When the B_Be defect in alpha-beryllium diiodide (10% B) is calculated with PBE+D3(BJ), the calculated largest energy gap near the Fermi level is 2.299 eV and the calculated E_gap (HOMO-LUMO) is 0.353 eV.
We ran HSE on the neutral Vac_Cs defect in Br3 Cs1 V1 (space group P6₃/mmc) (30-atom cell) (remark: not the ground state) and found that its calculated largest energy gap near the Fermi level is 2.524 eV, its calculated E_gap (HOMO-LUMO) is 0.122 eV, its M_tot per cell is 17 μ_B and its largest local spin magnetic moment μ_spin is 2.539 μ_B.
We ran B3LYP on Sc2MnSe4 (space group I41/amd) and found that its calculated largest energy gap near the Fermi level is 1.884 eV, its calculated E_gap (HOMO-LUMO) is 1.884 eV and its largest local spin magnetic moment μ_spin is 4.409 μ_B. Experiment gives Sc2MnSe4 (Fd-3m) an ordered moment of 3.57 μB (for Mn, 1.25 K, neutron powder diffraction).
When ordered WS₁.₅Se₀.₅ (space group P3m1) is calculated with rev-vdW-DF2, the calculated largest energy gap near the Fermi level is 0.907 eV and the calculated E_gap (HOMO-LUMO) is 0.907 eV.
When the neutral V_O defect (next to 1 Hf and 2 Zr) in ordered Hf₀.₅Zr₀.₂₅Ti₀.₂₅O₂ (space group Pm) (24-atom cell) is calculated with HSE, the calculated largest energy gap near the Fermi level is 3.533 eV and the calculated E_gap (HOMO-LUMO) is 0.831 eV.
When In substituting for Si in ZnSiO3 (space group Ibam) (25% In) is calculated with HSE, the calculated largest energy gap near the Fermi level is 3.403 eV, the calculated E_gap (HOMO-LUMO) is 0.614 eV, the M_tot per cell is 1 μ_B and the largest local spin magnetic moment μ_spin is 0.367 μ_B.
When the N_C defect in C1 O6 Si2 (space group C2) (1 in 6) is calculated with HSE06@PBE (remark: doubtful), the calculated largest energy gap near the Fermi level is 2.787 eV.
We ran HSE06@PBE on the neutral Ge_Hf defect (site 2 of 2) in ordered HfGe₀.₅Si₀.₅O₄ (space group I-4) (24-atom cell) and found that its calculated largest energy gap near the Fermi level is 3.843 eV and its calculated E_gap (HOMO-LUMO) is 3.843 eV.
We ran r²SCAN+D4 on the neutral V_Ba defect (20-fold site) in β-K2SO4-type dibarium silicate (28-atom cell) and found that its calculated largest energy gap near the Fermi level is 5.177 eV and its calculated E_gap (HOMO-LUMO) is 0.042 eV.
When ordered Ge₂Sn₀.₅Si₀.₅N₄ (space group R3m) is calculated with PBE0, the calculated largest energy gap near the Fermi level is 3.369 eV and the calculated E_gap (HOMO-LUMO) is 3.369 eV.
We ran GGA-PBE on the Zn_Al defect (next to 3 As and 1 Sb) in Al3 As2 Sb1 (space group Cm) (1 in 15) and found that its calculated largest energy gap near the Fermi level is 1.085 eV and its calculated E_gap (HOMO-LUMO) is 0.000 eV.
When antimony selenide iodide (space group P2₁/c) is calculated with PBE0, the calculated largest energy gap near the Fermi level is 2.597 eV and the calculated E_gap (HOMO-LUMO) is 2.597 eV. When SbSeI (Pnma) is measured, the band gap is 1.7 eV.
We ran B3LYP on Hf1 O8 Sn3 (space group P2/m) and found that its calculated largest energy gap near the Fermi level is 3.266 eV and its calculated E_gap (HOMO-LUMO) is 3.266 eV.
When SnSi7C8 (space group Pm) is calculated with vdW-DF2, the calculated largest energy gap near the Fermi level is 1.905 eV and the calculated E_gap (HOMO-LUMO) is 1.905 eV.
When the N_O defect (4-fold site) in ordered Sn₀.₅Si₀.₅O₂ (space group Cmmm) (6.25% N) is calculated with GGA-PBEsol, the calculated largest energy gap near the Fermi level is 0.907 eV and the calculated E_gap (HOMO-LUMO) is 0.907 eV.
When zinc monosulfide (space group I-4m2) (under -1.5% of biaxial strain in the (001) plane) is calculated with GGA-PBE, the calculated largest energy gap near the Fermi level is 2.033 eV and the calculated E_gap (HOMO-LUMO) is 2.033 eV. Experimentally, ZnS (phase not stated) has a band gap of 3.8 eV (n-type).